{"compound": "TiInFeCdO6", "space_group": "Pmn21", "method": "r2SCAN+U", "calculated Eg [eV]": 0.35}
{"compound": "Sn2Ge", "space_group": "P42/ncm", "method": "r²SCAN", "volume [Å³/atom]": 31.9}
{"compound": "Ir2CoTe4", "space_group": "Fd-3m", "method": "r²SCAN", "volume [Å³/atom]": 24.2}
{"compound": "CoSrN", "space_group": "I4/mmm", "method": "r²SCAN", "remark": "not an altermagnet", "transport spin polarization for the optimal current direction [%]": 0.00, "maximum altermagnetic spin splitting [eV]": 0.00, "mean altermagnetic band splitting [eV]": 0.000}
{"compound": "Sn6SiO8", "space_group": "F-43m", "experiment": "Sn6SiO8 (P63mc): volume 18.77 Å³/atom (diffraction)", "method": "r2SCAN+rVV10", "volume [Å³/atom]": 18.1}
{"compound": "Al2Ti3O5", "space_group": "P-1", "method": "r2SCAN+U", "theoretical density [g/cm^3]": 4.42, "energy relative to the most stable decomposition products [meV/atom]": 122}
{"compound": "CuMgMnPtSe4", "space_group": "P3m1", "method": "r2SCAN+rVV10", "energy relative to the most stable decomposition products [meV/atom]": 35, "cohesive energy of the solid [eV atom⁻¹]": 4.03}
{"compound": "Ni4Bi2S", "space_group": "P63/mmc", "method": "r2SCAN+rVV10", "theoretical density [g/cm^3]": 10.37, "energy relative to the most stable decomposition products [meV/atom]": 197, "cohesive energy of the solid [eV atom⁻¹]": 3.95, "total DOS at the Fermi energy [per eV per atom]": 0.74}